Calculated properties

cubic H₆Rb₃Rh (Fm3̄m, No. 225) by DFT (PBEsol) -> K_0 25 GPa
zinc blende magnesium selenide by WC -> K_0 48 GPa; vs measured: MgSe (Fm-3m): bulk modulus = 62.8 GPa (powder, energy-dispersive X-ray diffraction under pressure)
orthorhombic O₃VZn (Cmcm, No. 63) by PET-OMat-S (machine-learned potential) -> K_0 118 GPa
LiAg3Cl4 (I-42m) by PET-OMAD-S (machine-learned potential) -> K_0 33 GPa
monoclinic Al₃As₂GaNP (Cm, No. 8) by r2SCAN meta-GGA -> K_0 99 GPa
monoclinic Ca₂Rh₂Zn (C2/c, No. 15) by MACE-MPA-0 (machine-learned potential) -> K_0 59 GPa
rhombohedral AlGa₃Se₈Zn₂ (R3̄m, No. 166) by MACE-MPA-0+D3(BJ) (machine-learned potential) -> K_0 78 GPa
trigonal Co₃Ir₂Rh (P3m1, No. 156) by r2SCAN meta-GGA -> K_0 256 GPa